PdAu2 (I4/mmm)
functional: EAM (force field)
atomic volume: 16 Å^3/atom

Zn2SeO (No. 115)
functional: DFT-PBEsol
atomic volume: 16 Å^3/atom

niobium carbide (NbC) (No. 216)
functional: MACE-MPA-0 (machine-learned potential)
atomic volume: 14 Å^3/atom
expt.: NbC (Fm-3m): volume = 11.16 Å³/atom (diffraction)

Sn2Ge2S3Te (No. 6)
functional: rev-vdW-DF2
atomic volume: 25 Å^3/atom